KTaO3 (space group Pm-3m) was studied in MACE-MPA-0 (machine-learned potential), where its volume equals 13 A^3/atom. In the lab, it shows a volume of 12.69 Å³/atom (298 K, diffraction).
Within GGA-PBEsol, ilmenite-type TiMnO3 is found to have a hole effective mass (harmonic mean over directions) of 2.275 mₑ and a largest atomic spin magnetic moment of 4.139 μ_B. Experimentally, it has an ordered moment of 4.529 μB (for Mn, 5 K, neutron powder diffraction).
SnSiO4 (space group Cmmm, no. 65) (biaxial ε_∥ = -0.75%, (001) plane) was studied in PBEsol+D3(BJ), where its volume equals 10 A^3/atom.
Within HSE06, WS3 (space group P-421m, no. 113) (under 1 GPa pressure) is found to have a calculated E_gap of 1.1 eV.
GeSiCSn (space group Pmm2, no. 25) was studied in r²SCAN, where its ΔH_f equals 0.4 eV atom⁻¹.
MoVSe4 (space group P-6m2) was studied in WC, where its total magnetic moment per atom equals 0.1 μB/atom.
Within PET-OMat-S (machine-learned potential), SnZnN2 (space group P-4m2, no. 115) is found to have a bulk elastic modulus of 133 GPa.
PdNa2O6 (space group R-3, no. 148) was studied in HSE06, where its calculated E_g^dir equals 1.652 eV.
Within LDA, Ga2InN3 (space group P3m1, no. 156) (remark: doubtful: it includes the strain energy of another functional's geometry) is found to have a relative energy vs. the Cm ordering with 50% heteroatomic pairs of 27.06 meV/atom.
ZnHg3Se4 (space group P3m1, no. 156) was studied in Stillinger-Weber (force field), where its volume equals 27 A^3/atom.
Within rev-vdW-DF2, ZrPbO3 (space group P4mm, no. 99) is found to have a hole effective mass (harmonic mean over directions) of 0.592 mₑ.
Within SevenNet-0 (machine-learned potential), Al3CuEr2 (space group R-3m, no. 166) (uniaxially strained by -1.6% along [0001]) is found to have a strain energy per atom of 1.495 meV/atom and a uniaxial stress σ (positive in tension) of -1.604 GPa.
In2Ga3N5 (space group C2) (-2% uniaxial strain along [010]) was studied in GGA-PBEsol, where its maximum first-shell Ga–neighbour separation r_max equals 1.968 Å.
rock-salt LaSb (space group Fm-3m, no. 225) (biaxial ε_∥ = +2%, (001) plane) was studied in GGA-PBE, where its strain energy per atom equals 10.98 meV/atom and its mean in-plane stress σ_∥ (positive = tensile) equals 2.413 GPa.
Al6Cu2Ru (space group I4/mmm, no. 139) was studied in LDA, where its calculated E_gap equals 0.0 eV.
GeSi2C3 (space group P63mc, no. 186) (using the TiSi2C3 cell parameters) was studied in GGA-PBEsol (remark: without LO-TO splitting), where its top zone-centre optical mode equals 874 cm-1.
Within PBE+D3(BJ), MoWS4 (space group R3m, no. 160) (biaxial ε_∥ = +2.25%, (0001) plane) is found to have a relative change in the (0001) interplanar spacing of -1.125 %.
Sn3S2Se4 (space group P3m1) was studied in r²SCAN+D3(BJ), where its ΔH_f equals -0.5 eV atom⁻¹.
Within GGA-PBEsol, Ge3Si (space group P3m1, no. 156) (biaxial ε_∥ = +2.4%, (0001) plane) (remark: doubtful) is found to have a strain energy per atom of 13.29 meV/atom.
BaNi2In9 (space group P6/mmm) was studied in GGA-PBE, where its total magnetic moment per atom equals 0.0 μB/atom.
GeSiN2O (space group Cm, no. 8) (uniaxially strained by -2% along [100]) was studied in HSE06@PBE, where its calculated E_g^dir equals 4.963 eV.
VTaS5 (space group I4mm, no. 107) was studied in PET-MAD-S 1.6 (machine-learned potential), where its softest optical mode frequency at q = 0 (negative if unstable) equals -88.41 cm-1.
ZrTiN2 (space group P4/mmm) was studied in MACE-MPA-0 (machine-learned potential), where its bulk elastic modulus equals 254 GPa.
Within PBE+D3(BJ), HfSSe (space group P-3m1, no. 164) (under 2 GPa pressure) is found to have a lattice parameter along the a axis of 3.625 Å, a c-axis lattice parameter of 11.49 Å, a ρ_calc of 7.353 g/cm³, a mean nearest-neighbour distance of 2.593 Å, a shortest bond length from S to its first coordination sphere of 2.541 Å and a maximum first-shell S–neighbour separation r_max of 2.541 Å. In experiments on HfSSe (CdI2 type, P-3m1) at ambient pressure, a = 3.694 Å.